According to DD-RSH-CAM, the neutral O vacancy (4-fold site) in CoBaSe2O8 [R-3, no. 148] (36-atom cell) has a calculated widest gap near the Fermi level of 5.862 eV, a calculated gap between filled and empty levels of 5.862 eV, a net spin moment of the cell of 9 μB and a largest spin moment on one atom of 2.801 μB. When undoped Cu2HgSnS4 (I-42m) is measured, the band gap is 0.83 eV (powder, UV/Vis/NIR diffuse reflectance). According to HSE06, Cd substituting for Hg in Cu2HgSnS4 [I-42m] (1 in 4) has a calculated widest gap near the Fermi level of 0.815 eV and a calculated gap between filled and empty levels of 0.815 eV. According to DD-r2SCANH, the neutral Cl vacancy in NbRbAsO5Cl [P4/nmm, no. 129] (36-atom cell) has a calculated widest gap near the Fermi level of 3.609 eV, a calculated gap between filled and empty levels of 3.221 eV, a net spin moment of the cell of 1 μB and a largest spin moment on one atom of 0.443 μB. At the HSE06 level, the neutral O vacancy (next to 2 Hf) in strontium tin hafnium oxide (SrSnHf2O6) [R3, no. 146] (30-atom cell) shows a calculated widest gap near the Fermi level of 1.725 eV and a calculated gap between filled and empty levels of 1.725 eV. According to HSE06, the neutral Pb vacancy (site 3 of 4) in Pb7Se6Te [R-3m, no. 166] (42-atom cell) has a calculated widest gap near the Fermi level of 1.032 eV and a calculated gap between filled and empty levels of 0.000 eV. According to LDA, the neutral Mg vacancy in Mg2SiTe4 [I-42m, no. 121] (56-atom cell) has a calculated widest gap near the Fermi level of 1.357 eV and a calculated gap between filled and empty levels of 0.000 eV. Measurements on MnAlGe (P4/nmm) find a band gap of 0 eV (metallic, no gap). At the PBEsol level, manganese aluminum germanide [Pnma, no. 62] shows a calculated widest gap near the Fermi level of 0.324 eV and a calculated gap between filled and empty levels of 0.324 eV. According to WC, the neutral N vacancy (next to 2 Al and 4 Sc) in ordered Sc0.8Al0.2N [I4/m, no. 87] (30-atom cell) has a calculated widest gap near the Fermi level of 0.397 eV and a calculated gap between filled and empty levels of 0.000 eV. Experimentally, undoped AlSb (F-43m) has a band gap of 1.6 eV. At the PBEsol level, Cr replacing Al in aluminium antimonide (1 in 16) shows a calculated widest gap near the Fermi level of 0.453 eV and a calculated gap between filled and empty levels of 0.000 eV. According to LDA+U, sodium neptunium oxide (Na5NpO6) [C2/m, no. 12] has a calculated widest gap near the Fermi level of 2.678 eV and a calculated gap between filled and empty levels of 2.678 eV. As measured, CuSeO3 (phase not stated) has a band gap of 3.9 eV. At the HSE06 level, perovskite cupric selenite [Pnma, no. 62] (remark: doubtful) shows a calculated widest gap near the Fermi level of 3.123 eV. At the revPBE0 level, cesium zinc arsenide (CsZnAs) [P63/mmc, no. 194] shows a calculated widest gap near the Fermi level of 1.790 eV and a calculated gap between filled and empty levels of 1.790 eV. At the DSH level, Br replacing Cl in CuH3NCl [I213, no. 199] (1 in 8) shows a calculated widest gap near the Fermi level of 5.472 eV and a calculated gap between filled and empty levels of 5.472 eV. According to HSE06, MgRbH2F [P4/mmm, no. 123] has a calculated widest gap near the Fermi level of 3.816 eV and a calculated gap between filled and empty levels of 3.816 eV. Experiment gives Ba2BiTaO6 (R-3) a band gap of 3.2 eV (film, 40 nm, optical absorption). According to TASK, Se substituting for Bi in Ba2BiTaO6 [R-3] (1 in 4) has a calculated widest gap near the Fermi level of 3.020 eV and a calculated gap between filled and empty levels of 0.000 eV. As measured, BeTe (F-43m) has a band gap of 2.8 eV (indirect). According to PBEsol+SOC, zinc-blende beryllium telluride has a calculated widest gap near the Fermi level of 1.595 eV and a calculated gap between filled and empty levels of 1.595 eV.